We ran HISS+SOC on a neutral Te-site vacancy (V_Te) (site 5 of 7) in rhombohedral CdZn6Te7 (R3m, rhombohedral) (42-atom supercell) and found that its calculated width of the largest electronic gap close to E_F is 1.820 eV and its calculated highest occupied to lowest unoccupied eigenvalue gap is 1.820 eV. We ran DFT-r2SCAN on HfPt2S2Se4 (P3m1) and found that its calculated width of the largest electronic gap close to E_F is 0.490 eV and its calculated highest occupied to lowest unoccupied eigenvalue gap is 0.490 eV. We ran HSE06+D3(BJ) on monoclinic Hf5S4Se4Te2 (Cm, monoclinic) and found that its calculated width of the largest electronic gap close to E_F is 0.597 eV and its calculated highest occupied to lowest unoccupied eigenvalue gap is 0.597 eV. We ran DFT-HSE06 on Pb3SnSe4 (Pmn21) and found that its calculated width of the largest electronic gap close to E_F is 0.441 eV and its calculated highest occupied to lowest unoccupied eigenvalue gap is 0.441 eV. We ran DFT-HSE06 on stannite Cu2ZnGeTe4 (remark: doubtful) and found that its calculated width of the largest electronic gap close to E_F is 0.560 eV. We ran r2SCAN+D4 on Cd incorporated on the Cu sublattice (Cd_Cu) in orthorhombic CaCu2O4 (Pmna, orthorhombic) (on 1 of 8 sublattice sites) (remark: doubtful) and found that its calculated width of the largest electronic gap close to E_F is 0.549 eV. As measured, GaTe (P63/mmc) has a smallest direct gap of 1.45 eV (film, optical transmission). We ran DFT-r2SCAN on Ge incorporated on the Te sublattice (Ge_Te) in hexagonal GaTe (on 1 of 16 sublattice sites) and found that its calculated width of the largest electronic gap close to E_F is 0.655 eV and its calculated highest occupied to lowest unoccupied eigenvalue gap is 0.655 eV. When undoped ZnSnO3 (R-3) is measured, the optical gap is 3.7 eV (at an unstated temperature, by optical absorption). When the neutral H interstitial (H_i) in rhombohedral ZnSnO3 (R32, rhombohedral) (40-atom supercell) is calculated with N12, the calculated width of the largest electronic gap close to E_F is 1.482 eV and the calculated highest occupied to lowest unoccupied eigenvalue gap is 0.000 eV.